{"compound": "CaSn3Se4", "space_group": "No. 221", "method": "optB88-vdW", "cell volume per atom [Å3/atom]": 28.1}
{"compound": "NbSn3S2Se6", "space_group": "P3m1", "method": "rVV10", "remark": "doubtful: it relaxed to a cell whose proportions differ from the given one's by over 8%", "cell volume per atom [Å3/atom]": 24.4}
{"compound": "Sc2OS2", "space_group": "No. 36", "method": "MACE-MPA-0+D3(BJ) (machine-learned potential)", "cell volume per atom [Å3/atom]": 16.0}
{"compound": "In3GaP3Sb", "space_group": "Cm", "method": "HSE06", "cell volume per atom [Å3/atom]": 26.3}
{"compound": "MgRu2Al3", "space_group": "No. 123", "method": "r2SCAN+rVV10", "cell volume per atom [Å3/atom]": 14.6}
{"compound": "FeGaGe", "space_group": "No. 216", "method": "vdW-DF-cx", "cell volume per atom [Å3/atom]": 15.0}
{"compound": "GaBAs2", "space_group": "No. 160", "method": "HSE06", "cell volume per atom [Å3/atom]": 18.1}
{"compound": "Cd2ZnSeTe2", "space_group": "C222", "method": "optB88-vdW", "cell volume per atom [Å3/atom]": 28.3}
{"compound": "Sn4SSeTe2", "space_group": "No. 25", "method": "LDA", "cell volume per atom [Å3/atom]": 27.4}
{"compound": "Sn3CuO4", "space_group": "Amm2", "method": "vdW-DF3-opt2", "cell volume per atom [Å3/atom]": 17.6}
{"compound": "CuInSiS4", "space_group": "No. 82", "system": "biaxially strained by +0.5% in the (001) plane", "method": "vdW-DF-cx", "cell volume per atom [Å3/atom]": 21.5}
{"compound": "NbTa2C3", "space_group": "C2/m", "method": "r2SCAN", "cell volume per atom [Å3/atom]": 11.2}
{"compound": "YbNi4Zn", "space_group": "No. 216", "method": "HSEsol", "remark": "doubtful", "cell volume per atom [Å3/atom]": 13.1}
{"compound": "Sr2Sn", "space_group": "No. 225", "method": "r2SCAN", "cell volume per atom [Å3/atom]": 42.9, "lab value": "Sr2Sn (Pnma): volume = 37.95 Å³/atom (diffraction)"}
{"compound": "Ag8SF6", "space_group": "No. 148", "system": "biaxially strained by +1% in the (10-10) plane", "method": "PBEsol", "cell volume per atom [Å3/atom]": 15.6}
{"compound": "MgLu3O", "space_group": "No. 221", "method": "HSE06", "cell volume per atom [Å3/atom]": 21.1}
{"compound": "Ga5Al2PAs6", "space_group": "R3m", "method": "GFN1-xTB (tight binding)", "cell volume per atom [Å3/atom]": 23.1}
{"compound": "TiPtSi", "space_group": "No. 216", "system": "4 GPa", "method": "PET-OMAD-S (machine-learned potential)", "cell volume per atom [Å3/atom]": 16.3}
{"compound": "Zn4Al", "space_group": "No. 12", "method": "PET-MAD-S 1.6 (machine-learned potential)", "cell volume per atom [Å3/atom]": 14.7}
{"compound": "Sr2Hf2ZrO8", "space_group": "C2/m", "method": "r2SCAN", "cell volume per atom [Å3/atom]": 15.2}
{"compound": "NbRuSi2", "space_group": "No. 129", "method": "r2SCAN", "cell volume per atom [Å3/atom]": 14.9}
{"compound": "In2Ga2PAs3", "space_group": "No. 156", "method": "HSE06", "cell volume per atom [Å3/atom]": 25.0}
{"compound": "ZrPt2S3Se3", "space_group": "Cm", "method": "HSE06+D3(BJ)", "cell volume per atom [Å3/atom]": 20.0}
{"compound": "K2HfF4Br2", "space_group": "C2/m", "method": "r2SCAN+SOC", "cell volume per atom [Å3/atom]": 26.7}